Formula & Space group & Case & Method & Remark & Result & measured \\
\hline
orthorhombic SnCuAsS4 & Imma, orthorhombic & Cu_Sn^{0}, 28-atom cell & PBE0 & doubtful: the moment doesn't fit the electron count, so bands are partly filled on this k-mesh & computed widest gap near the Fermi level 0.493 eV; computed gap between filled and empty levels 0.000 eV; net spin moment of the cell 2.498 μB; largest spin moment on one atom 0.488 μB & - \\
KH & Fm-3m & - & mBJ & - & computed widest gap near the Fermi level 6.104 eV; computed gap between filled and empty levels 6.104 eV & - \\
θ-Al2O3 & C2/m & W substituting for Al (4-fold site), 1 in 12 & DFT (r2SCAN) & - & computed widest gap near the Fermi level 2.222 eV; computed gap between filled and empty levels 1.286 eV & undoped Al2O3 (θ, C2/m): band gap 7.4 eV \\
tetragonal AlInSc6N8 & P-42m, tetragonal & V_Sc^{0} (site 2 of 3), 32-atom cell & PBE0-1/3 & doubtful: the cell, or its vacuum, may be too small for this result & computed widest gap near the Fermi level 1.025 eV & - \\
Ti3Si5C8 & R3m & Ge substituting for Si (site 1 of 5), 5% Ge & hybrid DFT (HSE06) & - & computed widest gap near the Fermi level 1.591 eV; computed gap between filled and empty levels 1.591 eV & - \\
monoclinic Zn4Cd2MgO7 & Cm, monoclinic & O_i^{0}, 42-atom cell & hybrid DFT (HSE06) & - & computed widest gap near the Fermi level 2.457 eV; computed gap between filled and empty levels 2.457 eV & - \\
Cd3Zn3S2Se4 & Cm & Br substituting for S (site 2 of 2), 1 in 6 & DFT (r2SCAN) & - & computed widest gap near the Fermi level 1.404 eV; computed gap between filled and empty levels 0.000 eV & - \\
monoclinic Al4Ga4N7P & Cm, monoclinic & V_Al^{0} (site 2 of 4), 32-atom cell & hybrid DFT (HSE06) & doubtful: a label or description may not fit the structure that was computed & computed widest gap near the Fermi level 0.338 eV; computed gap between filled and empty levels 0.000 eV; net spin moment of the cell 0.111 μB; largest spin moment on one atom 0.291 μB & - \\
tetragonal Pb2SSe & P4mm, tetragonal & Au_Pb (next to 4 S and 2 Se), 25% Au & rVV10 & - & computed widest gap near the Fermi level 0.271 eV; computed gap between filled and empty levels 0.000 eV & undoped PbS0.5Se0.5 (alloy, Fm-3m): band gap 0.33 eV (300 K) \\
chalcopyrite silver aluminum selenide & - & Sc_Al, 1 in 10 & r2SCAN0 & - & computed widest gap near the Fermi level 3.460 eV; computed gap between filled and empty levels 3.460 eV & undoped AgAlSe2 (I-42d): band gap 2.55 eV \\
trigonal Cd2RbCsP2 & P-3m1, trigonal & - & r2SCAN+D4 & - & computed widest gap near the Fermi level 0.694 eV; computed gap between filled and empty levels 0.694 eV & - \\
tetragonal BiCa4Te2I & I4/mmm, tetragonal & Ge_Bi, 1 in 4 & DD-RSH-CAM & doubtful & computed widest gap near the Fermi level 0.858 eV; computed gap between filled and empty levels 0.858 eV & - \\
Cd4Hg2Se3Te3 & P3m1 & neutral Cd vacancy (site 3 of 4), 36-atom cell & r2SCAN+D3(BJ) & - & computed widest gap near the Fermi level 0.527 eV; computed gap between filled and empty levels 0.000 eV & - \\
cubic SnHfMg4O8 & F-43m, cubic & - & r2SCAN+D3(BJ) & - & computed widest gap near the Fermi level 3.413 eV; computed gap between filled and empty levels 3.413 eV & - \\
monoclinic Sc2Ge2Se5 & Cm, monoclinic & V_Se^{0} (site 1 of 5), 36-atom cell & r2SCANh & doubtful & computed widest gap near the Fermi level 0.740 eV; computed gap between filled and empty levels 0.740 eV & - \\
tetragonal GeS2 & I-42d & neutral Xe interstitial, 30-atom cell & evGW0@r2SCAN & - & computed widest gap near the Fermi level 3.528 eV; computed gap between filled and empty levels 3.528 eV & undoped GeS2 (amorphous, glass): optical gap 3.2 eV (approximate) \\
InAl6P4As3 & R3m & neutral H interstitial, 42-atom cell & hybrid DFT (HSE06) & - & computed widest gap near the Fermi level 2.082 eV; computed gap between filled and empty levels 0.000 eV & - \\
trigonal tellurium (Te) & P3_121, trigonal & - & hybrid DFT (HSE06) & - & computed widest gap near the Fermi level 0.837 eV; computed gap between filled and empty levels 0.837 eV & band gap 0.33 eV (298 K) \\
tetragonal tin disulfide (SnS2) & I4_1/amd, tetragonal & Fe_Sn, 1 in 8 & DFT (r2SCAN) & doubtful & computed widest gap near the Fermi level 0.535 eV & undoped SnS2 (2H): band gap 2.18 eV \\
LiCrS2 & C2/m & neutral Cr-on-Li antisite, 32-atom cell & DD-r2SCANH & - & computed widest gap near the Fermi level 1.042 eV; computed gap between filled and empty levels 0.441 eV; net spin moment of the cell 5 μB; largest spin moment on one atom 3.744 μB & - \\
orthorhombic magnesium aluminate (MgAl2O4) & Cmcm, orthorhombic & Sb_Al, 1 in 12 & hybrid DFT (HSE06) & - & computed widest gap near the Fermi level 3.873 eV; computed gap between filled and empty levels 3.873 eV & - \\
triclinic Zn8CdMgTe10 & P1, triclinic & - & TM & - & computed widest gap near the Fermi level 1.403 eV; computed gap between filled and empty levels 1.403 eV & - \\
In2Al3N5 & I-4m2 & P substituting for N (site 3 of 3), 1 in 25 & hybrid DFT (HSE06) & - & computed widest gap near the Fermi level 2.150 eV; computed gap between filled and empty levels 2.150 eV & - \\
vanadium diselenide (VSe2) & - & I_Se in a sheet, 1 in 24 & HISS & - & computed widest gap near the Fermi level 1.152 eV; computed gap between filled and empty levels 1.152 eV; net spin moment of the cell 13 μB; largest spin moment on one atom 1.590 μB & - \\
orthorhombic B5N4P & Imm2, orthorhombic & C_N (site 2 of 2), 1 in 20 & BEEF-vdW & - & computed widest gap near the Fermi level 0.538 eV; computed gap between filled and empty levels 0.000 eV & - \\
Li2In2STe3 & C2 & neutral S-on-Te antisite (site 1 of 2), 32-atom cell & evGW@r2SCAN & - & computed widest gap near the Fermi level 2.660 eV; computed gap between filled and empty levels 2.660 eV & - \\
tetragonal Cd2SSe & P-4m2, tetragonal & - & hybrid DFT (HSE06) & - & computed widest gap near the Fermi level 1.718 eV; computed gap between filled and empty levels 1.718 eV & - \\
beta-indium sulfide & - & Se_S (site 1 of 3), 1 in 24 & DD-RSH-CAM & - & computed widest gap near the Fermi level 1.946 eV; computed gap between filled and empty levels 1.946 eV & undoped In2S3 (beta, tetragonal, I41/amd): band gap 2.0 eV (single crystal, optical absorption) \\
cubic perovskite cesium strontium fluoride & - & Cl_F, 1 in 21 & r2SCAN-L & - & computed widest gap near the Fermi level 6.240 eV; computed gap between filled and empty levels 6.240 eV & - \\
enargite-type copper thiophosphate & - & Si_S (site 2 of 3), 1 in 16 & HISS & - & computed widest gap near the Fermi level 0.737 eV; computed gap between filled and empty levels 0.726 eV & - \\
orthorhombic sodium monouranate (Na2UO4) & Pbam, orthorhombic & - & hybrid DFT (HSE06) & - & computed widest gap near the Fermi level 3.894 eV; computed gap between filled and empty levels 3.894 eV & - \\
rhombohedral Al7As5Sb2 & R3m, rhombohedral & In_Al (site 7 of 7), 1 in 21 & hybrid DFT (HSE06) & doubtful & computed widest gap near the Fermi level 1.168 eV & - \\